Calculated properties

CuV2S4 (Imm2), 10 GPa by HSEsol => calculated energy band gap 0.00 eV; vs experiment: CuV2S4 (spinel, Fd-3m) at ambient pressure: band gap = 0 eV (a metal, no gap)
In2Zn2O5 (R3m) by DFT-PBEsol => calculated energy band gap 0.78 eV; vs experiment: In2Zn2O5 (phase not stated): band gap = 2.8 eV (n-type conducting)
RbCO3 (R-3c), (11-20) in-plane biaxial strain of -3.6%, no out-of-plane cell relaxation by OFR2 => calculated energy band gap 0.00 eV
LaSc3InN5 (Imm2) by DD-r2SCANH+SOC => calculated energy band gap 1.08 eV
K3SbSe3 (R3m) by DFT-HSE06 => calculated energy band gap 2.82 eV
Cd2Hg2SeS3 (C2) by HISS => calculated energy band gap 1.49 eV
lithium aluminum disulfide (P-3m1) by DFT-PBEsol => calculated energy band gap 2.61 eV
AgRh2Sc3 (P4/mmm) by DFT-HSE06 => calculated energy band gap 0.00 eV
Rb2CdGeS4 (I-4), on the lattice of K2CdGeS4 by DFT (LDA) => calculated energy band gap 2.22 eV
BaBO3 (P1) by r2SCAN0 => calculated energy band gap 6.44 eV
rhenium nitride tetrachloride (I4), 2 GPa by TASK => calculated energy band gap 1.26 eV
AlGa4N4Sb (R3m) by DFT-HSE06 => calculated energy band gap 0.00 eV
HgCd3SSeTe2 (Cm) by TPSS => calculated energy band gap 0.31 eV
Ni3RuSi8 (Pm-3m), +2.4% biaxial strain parallel to (001) by DFT-PBEsol => calculated energy band gap 0.00 eV
H4PbNCl3 (R3), 4 GPa by DFT-HSE06 => calculated energy band gap 3.07 eV
dysprosium aluminate (R-3c) by PBEsol+SOC (remark: doubtful: the gap is so narrow that the bands may be crossed or inverted) => calculated energy band gap 0.11 eV
Cd3LiRbO4 (Cm), +1% [010] uniaxial strain, lateral dimensions fixed by GW (G0W0 from HSE06) => calculated energy band gap 2.30 eV
2H-NbSe2 (P63/mmc), +4.5% biaxial strain in the (0001) plane by HISS => calculated energy band gap 0.00 eV; vs experiment: unstrained NbSe2 (P63/mmc): band gap = 0 eV (a metal, no gap)
Na3Sr3AsSb2 (P-62m), at 1.5 GPa by vdW-DF2 => calculated energy band gap 1.00 eV
TiCu3LiTe4 (P-43m), +1.5% biaxial strain parallel to (111) by DFT-HSE06 => calculated energy band gap 1.79 eV; vs experiment: unstrained TiCu3LiTe4 (P-43m): band gap = 1.34 eV (powder, diffuse reflectance)
ZnMg2As2 (P3m1), -1.5% biaxial strain parallel to (0001) by DFT-PBEsol => calculated energy band gap 0.49 eV
Zn3CdSeTe3 (R3m), 4 GPa by DFT-HSE06 => calculated energy band gap 2.06 eV
K2RbLiOI2 (I4mm) by DFT-HSE06 => calculated energy band gap 3.01 eV
AuSbSe2 (R-3m) by DFT-HSE06 => calculated energy band gap 0.00 eV
Al6PdCa (P4/mmm) by r2SCAN+rVV10+SOC => calculated energy band gap 0.00 eV
AuBaO2 (P63/mmc) by DFT-HSE06 => calculated energy band gap 0.00 eV
MnFeNi10 (C2/m) by HSEsol => calculated energy band gap 0.00 eV
AuMgSrSiGe (C2221) by DFT-HSE06 => calculated energy band gap 0.00 eV
TaCs3Se2Po2 (Fmm2) by HISS => calculated energy band gap 2.57 eV
B2 PdMn (Pm-3m), +3.6% shear, axes [110] and [001] by DFT-r2SCAN (remark: not the ground state) => calculated energy band gap 0.00 eV; vs experiment: unstrained PdMn (P4/mmm): band gap = 0 eV (metallic, no gap)
Sn3AuN (Pm-3m) by DFT-HSE06 => calculated energy band gap 0.00 eV
GaIn2Sb3 (Cmc21) by HSEsol => calculated energy band gap 0.23 eV